DFT results

GaAl3N4 (Cm); PET-OMat-S+D3(BJ) (machine-learned potential); volume: 10.7 Å³/atom
K2PtCl4 (potassium tetrachloroplatinate) (P4/mmm); DFT-PBE; volume: 31.0 Å³/atom; vs experimental value: volume 29.23 Å³/atom (diffraction)
Mo3MnN4 (P2/m); SevenNet-0 (machine-learned potential); volume: 9.9 Å³/atom
GaSb (gallium antimonide) (P4/mmm), at 3 GPa; DFT-PBEsol; volume: 22.0 Å³/atom
In2PSb (P3m1), +1.5% uniaxial strain along [0001]; SevenNet-l3i5 (machine-learned potential); volume: 31.9 Å³/atom
GeSiO4 (Cmmm), +0.5% biaxial strain in the (100) plane; rigid-ion Morse (force field); volume: 8.9 Å³/atom
Co2Ni2As3P (Pmm2); DFT-PBEsol; volume: 13.1 Å³/atom
α-quartz SiO2 (P3121), -0.5% biaxial strain in the (0001) plane; Vashishta (force field); volume: 12.5 Å³/atom; vs experimental value: unstrained SiO2 (P3221): volume 12.56 Å³/atom (diffraction)
Sc2InN3 (C2/m); SevenNet-0 (machine-learned potential); volume: 11.9 Å³/atom
D019 V3Sn (P63/mmc); DFT-PBEsol; volume: 15.0 Å³/atom; vs experimental value: volume 15.99 Å³/atom (diffraction)
CeO (cerium monoxide) (R3m); MACE-MPA-0 (machine-learned potential) (remark: not the ground state); volume: 20.0 Å³/atom
CuInSnO4 (Pmc21); DFT-PBEsol; volume: 11.9 Å³/atom
MgZnO2 (R-3m); DFT-PBEsol; volume: 9.5 Å³/atom
CdZn5O6 (Pmm2), +1.6% biaxial strain in the (001) plane; PET-OMAD-S (machine-learned potential); volume: 12.5 Å³/atom
Ge2Ga2Te5 (R3m); DFT (LDA); volume: 26.0 Å³/atom
HfCrTiN3 (Imm2); DFT-PBEsol; volume: 9.8 Å³/atom
Li3In2 (P-3m1); vdW-DF-cx; volume: 20.7 Å³/atom; vs experimental value: Li3In2 (R-3m): volume 19.18 Å³/atom (diffraction)
Ge3Se2O4 (C2); DFT-PBE; volume: 20.5 Å³/atom
AlBiFe2O6 (R3), -3% uniaxial strain along [0001]; DFT-PBEsol; volume: 10.7 Å³/atom
TaSi3C2Ge2 (P3m1); GFN1-xTB (tight binding); volume: 14.6 Å³/atom
BaMnSTe (Pmm2); DFT-PBEsol; volume: 28.0 Å³/atom
In4B4As3Sb5 (Pmm2), +1.5% uniaxial strain along [100]; DFT-PBEsol; volume: 23.5 Å³/atom
SnSSe (C2/m); PET-OMat-S+D3(BJ) (machine-learned potential); volume: 24.3 Å³/atom
CuPt-type InAlP2; PBE+D3; volume: 23.2 Å³/atom